First-principles data

| compound | space group | functional | band gap Eg neglecting spin-orbit coupling (r2SCAN) [eV] | measured |
|---|---|---|---|---|
| C8H6N2O4 | C2221, no. 20 | r²SCAN | 2.67 | - |
| Zn4B6O13 | I-43m, no. 217 | r²SCAN | 4.10 | band gap = 5.82 eV (powder, absorption spectroscopy) |